* 700 °C-grown Ge with 10^19/cm³ Ga doping: VASP (PBEsol with hybrid band edges) log₁₀ of the valence-band hole concentration in cm⁻³ 19.00, log10 of the solubility limit in cm⁻³ 20.49, chemical potential excess over saturation -0.721 eV
* AcAl11SiO17N2 (space group Cmc21): r²SCAN shallow-donor binding energy in the hydrogenic effective-mass approximation 56.76 meV, effective Bohr radius of a hydrogenic donor 11.3 angstrom, ε_static (point-charge screening) 11.2
* Pt3CaO4 (space group Pm-3n): r2SCAN+rVV10 magnetization M 0.0 μB per atom
* PbI2 (space group P4/nmm): HSE06 calculated bandgap energy 2.3 eV; vs experimental value: PbI2 (P-3m1): band gap = 2.5 eV (earlier measurements by other methods)